Computed values

formula  space group  system  functional  remark  average volume per atom [Å³ per atom]  lab value
tetragonal indium germanide (In3Ge)  #139  -  r²SCAN  -  24  -
tetragonal Zn2STe  #115  +0.8% uniaxial strain parallel to [001]  Stillinger-Weber (force field)  -  24  -
trigonal SnZr3STe7  #156  ε_biax = -1.2% in the (0001) plane  rVV10  -  31  -
rock-salt HfC  Fm-3m  -  revTPSS  -  12  -
tetragonal intermetallic CaCuIn5  #123  -  GGA-PBEsol  -  23  -
B3 AlAs  -  under an applied pressure of 6 GPa  PET-OMAD-S (machine-learned potential)  -  21  AlAs (F-43m) at ambient pressure: volume = 22.67 Å³/atom (diffraction)
tetragonal barium hafnium oxide (Ba3Hf2O7)  #139  ε_biax = +1.5% in the (100) plane  PET-OMat-S (machine-learned potential)  -  17  -
orthorhombic Pb2Sn2SSe3  #25  -0.75% uniaxial strain parallel to [010]  BEEF-vdW  -  29  -
cubic intermetallic Pd3Cd  #221  -  GGA-PBEsol  -  15  -
AlB2N3  I-4m2  +1.5% biaxial strain in the (110) plane  PBEsol+D3(BJ)  -  7  -
trigonal TaMo2SiC4  #156  -  r²SCAN  -  13  -
trigonal Cd2Zn4S3Se3  #156  -  PET-OMAD-S (machine-learned potential)  -  23  -
monoclinic Cu2CaSnSSe3  #8  -  MACE-MPA-0 (machine-learned potential)  -  25  -
tetragonal Zr2Ti2GeSi  #99  ε_biax = +2% in the (001) plane  rVV10  -  19  -
rhombohedral Pb2Ge2SeTe3  #166  -  r²SCAN+rVV10  -  29  -
Sn6S3TeSe2  Cm  -  BLYP  doubtful: it relaxed to a cell whose proportions differ from the given one's by over 8%  32  -
tetragonal intermetallic Sc2AlGa  #123  -  GGA-PBEsol  -  18  -
cubic intermetallic Ta2VMo  #225  -  BLYP  -  17  -
orthorhombic tungsten oxide (WO3)  #62  -  SOGGA11  doubtful  14  WO3 (P21/c): volume = 13.24 Å³/atom (diffraction)
Au2Ag2SnSb  R3m  -  PET-OMAD-S (machine-learned potential)  -  22  -
cubic strontium palladium fluoride (SrPdF6)  #225  -  GGA-PBEsol  -  20  -
cubic intermetallic TaMn4Pt  #216  -  PET-OMat-S (machine-learned potential)  -  13  -
tetragonal intermetallic BaCuGaSn2  #107  -  PET-OMat-S (machine-learned potential)  -  25  -
AsSI  C2/m  -  r²SCAN+D3(BJ)  -  28  -
tetragonal lithium strontium arsenide (LiSrAs)  #129  -  GAM  -  25  LiSrAs (Pnma): volume = 23.13 Å³/atom (295 K, diffraction)
hexagonal aluminum selenide (AlSe)  #194  -  HSE06+D3(BJ)  -  23  -
Al4GaN5  Immm  -  GGA-PBEsol  -  9  -
Ta3Pt  Pm-3n  -  optB88-vdW  -  17  -
tetragonal intermetallic ZrTiAg2In2  #115  -  SG4  -  21  -
tetragonal titanium iridium silicide (Ti2IrSi3)  #123  -  r²SCAN  -  14  -
tetragonal intermetallic YNi2Ga4  #139  -  GGA-PBEsol  -  15  -
orthorhombic intermetallic IrCuAl2  #67  -  PET-OMAD-S (machine-learned potential)  -  13  -